Simulation summary

crystal  symmetry  system  theory  volume [Å^3/atom]  experiment
SnPb₂CGe₂  I4̄m2  -  RPBE  29.0  -
Cd₂SnGeAs₄  I4̄  -  WC  27.0  -
Ga2AlP3  I-4m2  -  revPBE  21.5  -
Al₄As₃Sb  Cm  -  GFN1-xTB (tight binding)  22.3  -
BaCaF₄  R3̄m  -  PBE  17.3  -
MnNi₃Al₂  P4/mmm  uniaxial strain ε = -1.5% along [100]  PET-OMat-S (machine-learned potential)  12.1  -
strontium magnesium tungstate  I4/m  uniaxial strain ε = -0.8% along [001]  PET-OMat-S (machine-learned potential)  12.8  -
orthorhombic KCNS  -  -  vdW-DF  22.4  volume 20.93 Å³/atom (diffraction)
NaCl-type indium(II) telluride  -  uniaxial strain ε = -2% along [001]  PET-OMat-S (machine-learned potential)  30.9  unstrained InTe (Fm-3m): volume 29.22 Å³/atom (diffraction)
brownmillerite Sr₂In₂O₅  -  -  PBEsol  15.5  volume 15.46 Å³/atom (diffraction)
GeSi₂N₄  P2₁/m  biaxially strained by -3.6% in the (001) plane  GFN1-xTB (tight binding)  11.3  -
HfZr₂Ti₃N₆  C2/m  biaxially strained by -1.5% in the (001) plane  PET-OMat-S (machine-learned potential)  10.7  -
InGaPSb  P3m1  -  PBE  28.2  -
Sn₄S₇Se  P3m1  -  PET-MAD-S 1.6+D3(BJ) (machine-learned potential)  23.3  -
Nb₅MoN₆  P6̄m2  biaxially strained by -0.8% in the (0001) plane  MACE-MPA-0 (machine-learned potential)  10.6  -
TiWN  Cm  -  PBEsol  11.9  -